Simulation summary

Al2O3 (space group No. 160), (0001) biaxial strain, ε = +0.75% by r2SCAN → mean atomic volume 9.1 A^3/atom; vs lab value: unstrained Al2O3 (R-3c): volume = 8.48 Å³/atom (diffraction)
SrFe2P4O14 (space group No. 2) by MACE-MPA-0 (machine-learned potential) (remark: not the ground state) → mean atomic volume 12.9 A^3/atom; vs lab value: volume = 12.15 Å³/atom (298 K, diffraction)
K2S (space group No. 194) by LDA → mean atomic volume 25.6 A^3/atom; vs lab value: K2S (Fm-3m): volume = 33.65 Å³/atom (diffraction)
BaSrZr2O6 (space group No. 44) by MACE-MPA-0 (machine-learned potential) → mean atomic volume 14.9 A^3/atom
NbMoN2 (space group No. 164) by PET-OMAD-S (machine-learned potential) → mean atomic volume 10.2 A^3/atom
TiSiC2 (space group No. 186), (0001) biaxial strain, ε = -1% by PBE → mean atomic volume 11.7 A^3/atom
Pb2TeS (space group R-3m) by WC → mean atomic volume 29.2 A^3/atom
MnP-type PtGe (space group Pnma), -2% uniaxial strain along [010] by PBEsol → mean atomic volume 16.3 A^3/atom; vs lab value: unstrained PtGe (Pnma): volume = 16.08 Å³/atom (diffraction)
CoPdCu (space group No. 164) by MACE-MPA-0 (machine-learned potential) → mean atomic volume 13.1 A^3/atom
ZrGeO4 (space group No. 13) by PBEsol → mean atomic volume 12.6 A^3/atom; vs lab value: ZrGeO4 (I41/a): volume = 10.41 Å³/atom (diffraction)
GdCo2GeSi (space group No. 107) by MACE-MPA-0 (machine-learned potential) → mean atomic volume 15.6 A^3/atom
rock-salt LiCl (space group No. 225) by CHGNet 0.3.0 (machine-learned potential) → mean atomic volume 17.0 A^3/atom; vs lab value: volume = 17.00 Å³/atom (diffraction)
altaite (PbTe), [001] axis strained uniaxially by +2% by PBE → mean atomic volume 36.1 A^3/atom; vs lab value: unstrained PbTe (Fm-3m): volume = 33.60 Å³/atom (diffraction)
InLiO (space group No. 12) by r2SCAN → mean atomic volume 16.3 A^3/atom
Ba2TiSnO6 (space group No. 225), at 6 GPa by PET-OMAD-S+D3(BJ) (machine-learned potential) → mean atomic volume 12.6 A^3/atom
ordered Mg0.25Zn0.75O (space group No. 221) by PBE → mean atomic volume 10.1 A^3/atom
TiTaCu2 (space group No. 25) by EAM (force field) (remark: doubtful: it relaxed to a cell whose proportions differ from the given one's by over 8%) → mean atomic volume 14.8 A^3/atom
LiCuBr2 (space group P-4m2), +1.5% biaxial strain in the (001) plane by PET-MAD-S 1.6+D3(BJ) (machine-learned potential) → mean atomic volume 22.3 A^3/atom
ordered Al0.5Ga1.5O3 (space group No. 146) by SevenNet-0 (machine-learned potential) → mean atomic volume 9.7 A^3/atom
cubic CsPbF3 (space group No. 221), (001) biaxial strain, ε = -0.75% by PBEsol → mean atomic volume 21.9 A^3/atom; vs lab value: unstrained CsPbF3 (Pm-3m): volume = 21.77 Å³/atom (diffraction)
Ge2Zr3O10 (space group R-3m), at 2 GPa by MACE-MPA-0 (machine-learned potential) → mean atomic volume 10.5 A^3/atom
Pb3Sn (space group No. 12) by r2SCAN → mean atomic volume 30.3 A^3/atom
La3TiO6 (space group No. 156) by PBE → mean atomic volume 15.0 A^3/atom
NaBiS2 (space group No. 166), (0001) biaxial strain, ε = +0.75% by PBEsol → mean atomic volume 23.6 A^3/atom